DFT results

Calculations on LaIn6 (P4/nbm) (+3% uniaxial strain along [100]) with WC yield a density of electronic states g(E) within roughly 0.4 eV on either side of the Fermi level of 0.287 states/eV per atom. Calculations on TaW4Ge3Si7 (Cm, no. 8) with r2SCAN+SOC yield a density of electronic states g(E) within roughly 0.4 eV on either side of the Fermi level of 0.227 states/eV per atom. Calculations on CrTaC2 (R-3m) (spins ferromagnetic) with DFT (PBE) yield a density of electronic states g(E) within roughly 0.4 eV on either side of the Fermi level of 0.520 states/eV per atom, a spin polarisation near the Fermi level of 33.46 % and a highest spin moment of any atom of 1.819 μB. With DFT (PBEsol), we obtain for Ru6Ir (P-3m1, no. 164) a density of electronic states g(E) within roughly 0.4 eV on either side of the Fermi level of 0.821 states/eV per atom. In the lab, AuMnSb (F-43m) shows an ordered moment of 4.2 μB (for Mn). With DFT (PBE), we obtain for AuMnSb (I-4m2, no. 119) a density of electronic states g(E) within roughly 0.4 eV on either side of the Fermi level of 0.265 states/eV per atom and a highest spin moment of any atom of 4.082 μB. Calculations on CaMgCo2Al8 (Cmmm) (-1% biaxial strain in the (001) plane) with DFT-LDA yield a density of electronic states g(E) within roughly 0.4 eV on either side of the Fermi level of 0.278 states/eV per atom, a strain energy E_s of 1.668 meV atom⁻¹ and a mean in-plane stress (negative in compression) of -1.604 GPa. With r2SCAN meta-GGA, we obtain for ordered Mo0.75W0.25Si2 (Immm, no. 71) a density of electronic states g(E) within roughly 0.4 eV on either side of the Fermi level of 0.091 states/eV per atom. Calculations on Ti3VO8 (Cmmm, no. 65) ((001) plane strained biaxially by +2.4%) with DFT (PBEsol) (remark: doubtful) yield a density of electronic states g(E) within roughly 0.4 eV on either side of the Fermi level of 0.292 states/eV per atom and a spin polarisation near the Fermi level of 81.75 %. Calculations on ordered PtS0.75Se1.25 (P3m1, no. 156) (ordered P3m1 structure with 38% unlike-atom pairs) with rev-vdW-DF2 yield a density of electronic states g(E) within roughly 0.4 eV on either side of the Fermi level of 0.271 states/eV per atom and an E − E(P3m1 order, 25% unlike pairs) of 0.836 meV atom⁻¹. Calculations on Hf2ZrNbO8 (P-4m2) with SCAN (remark: doubtful) yield a density of electronic states g(E) within roughly 0.4 eV on either side of the Fermi level of 0.255 states/eV per atom. Calculations on TaVN2 (Amm2) with DFT (PBE) yield a density of electronic states g(E) within roughly 0.4 eV on either side of the Fermi level of 0.153 states/eV per atom. Calculations on ordered Hf0.25Zr0.75Se2 (Cmmm, no. 65) with DFT (PBEsol) yield a density of electronic states g(E) within roughly 0.4 eV on either side of the Fermi level of 0.590 states/eV per atom.